Computed values

Calculations on orthorhombic Mn4IrGa (space group Amm2) with r²SCAN yield a maximum local magnetic moment of 3.72 Bohr magnetons, a J_s of 0.00 T, an absolute spin polarisation at the Fermi level of 0.00 % and an energy by which FM order is favored over the best competing order of -195 meV per magnetic atom.
With r²SCAN, we obtain for the (10-14) surface of rhombohedral Li3In3Bi2 (space group R-3m) a γ_surf of 0.44 J m-2.
With r²SCAN, we obtain for Ba4TiTa3O12 (space group P4/mmm) a total magnetic moment per atom of 0.00 μB/atom.
With r²SCAN, we obtain for the (110) surface of cubic ordered ZnGeSb0.25As1.75 (space group F-43m) a γ_surf of 0.43 J m-2.
With r²SCAN, we obtain for cubic Tl2SnCl6 (space group Fm-3m) a total magnetic moment per atom of 0.00 μB/atom.
With r2SCAN+U, we obtain for tetragonal BaNiO2 (space group P4/nmm) a maximum local magnetic moment of 1.62 Bohr magnetons, a J_s of 0.00 T and an energy by which FM order is favored over the best competing order of -16.2 meV per magnetic atom.
Calculations on hexagonal Sn2NbTe6 (space group P6_3/mmc) with r2SCAN+rVV10 yield an E_form of -0.23 eV/atom.
Calculations on tetragonal Cr5CoGa3 (space group P4/nmm) with r²SCAN yield a shear modulus of 82 GPa and an E-modulus of 195 GPa.
With r2SCAN+U, we obtain for cubic AcNiO3 (space group Pm-3m) an E_form of -2.48 eV/atom.
Calculations on Zr4MnBi2 (space group I4/mcm) with r²SCAN yield a V/N of 23.9 Å3/atom.
With r2SCAN+rVV10, we obtain for trigonal Ge5OSe4 (space group P-3) a calculated energy band gap of 0.00 eV.
Calculations on rhombohedral RbBaNiIrO6 (space group R-3m) with r2SCAN+U yield a shear modulus of 42 GPa and an E-modulus of 110 GPa.
Calculations on CaMgMnN2 (space group P-3m1) with r²SCAN yield a shear modulus of 77 GPa and an E-modulus of 187 GPa.
With r2SCAN+rVV10, we obtain for GaS2 (space group Cc) a total magnetic moment per atom of 0.00 μB/atom.
Calculations on orthorhombic Hf2TiN4 (space group Cmc2_1) with r2SCAN+rVV10 yield a calculated energy band gap of 0.00 eV.
With r²SCAN, we obtain for tetragonal MnPd2Al2 (space group I4mm) a maximum local magnetic moment of 3.86 Bohr magnetons, a J_s of 0.00 T, an absolute spin polarisation at the Fermi level of 0.00 % and an energy by which FM order is favored over the best competing order of -23 meV per magnetic atom.
Calculations on monoclinic Zr4NiSi4 (space group C2/m) with r²SCAN yield a shear modulus of 97 GPa and an E-modulus of 242 GPa.
With r2SCAN+rVV10, we obtain for BiGeSe4 (space group P2/c) an E_form of -0.30 eV/atom.
With r2SCAN+rVV10, we obtain for Mn3CoSb5 (space group C2/m) an E_form of -0.11 eV/atom.
Calculations on monoclinic Ag5AlS4 (space group P2_1) with r2SCAN+rVV10 yield a V/N of 20.5 Å3/atom.
Calculations on hexagonal GaSnSb (space group P6_3mc) (start: HSE06) with G₀W₀@HSE06 with spin-orbit coupling yield a G0W0 class margin of 0.18 eV, an E_inv (G0W0, negative for inverted bands) of -0.18 eV and a persistent inversion energy in the single-shot GW approximation of -0.18 eV.
Calculations on orthorhombic BaVS3 (space group Cmcm) (double counting: following, bands: r2scan, kelvin: 600) with r2SCAN+DMFT at 600 K yield a magnetic-ion contribution to the states at the poorer edge of that gap of 0.00 %.
With r²SCAN, we obtain for zinc-blende GaAs a V/N of 22.7 Å3/atom. Measurements on it find a volume of 22.59 Å³/atom (diffraction).
With HSE, we obtain for Al12W5O33 (space group R-3) a calculated min. direct gap of 4.26 eV and a calculated E_g^SOC of 3.75 eV.
Calculations on tetragonal SrFe2Si2 (space group I4/mmm) with GGA-PBEsol yield a B_0 of 80 GPa.
With r²SCAN, we obtain for MnCo4Ir2B5 (space group P-3m1) a total magnetic moment per atom of 0.00 μB/atom.
Calculations on monoclinic K12BiInSn4O18 (space group Cm) with r2SCAN+rVV10 yield a total magnetic moment per atom of 0.00 μB/atom.
With r²SCAN, we obtain for MgMnO2 (space group R-3m) a B_0 of 164 GPa.
Calculations on tetragonal TaW2Mn4B4 (space group I4/mmm) with GGA-PBEsol yield a density ρ of 12.06 g cm⁻³, an energy above the convex hull of competing phases of 146 meV per atom and a D(E_F) of 0.85 per eV per atom.
With r²SCAN, we obtain for orthorhombic Cu3RuO4 (space group Pnnm) a total magnetic moment per atom of 0.12 μB/atom.
Calculations on ThHf2Fe9 (space group R-3m) with r²SCAN yield a μ0H_a (r2SCAN, self-consistent) of 5.3 T, a magnetic hardness parameter κ (self-consistent r2SCAN) of 1.48, a (BH)max upper limit (r2SCAN, self-consistent) of 290 kJ/m³ and a magnetic polarization (J = μ_0M) from r2SCAN of 1.21 T.
Calculations on the (001) surface of Na10Ni7Al12O36 (space group C2/m) with r²SCAN yield an ionization energy of 1.60 eV.